copper gallium oxide [R3m, No. 160] by revPBE+U → volume 13.0 Å³ per atom; vs measured: CuGaO2 (R-3m): volume = 11.32 Å³/atom (diffraction)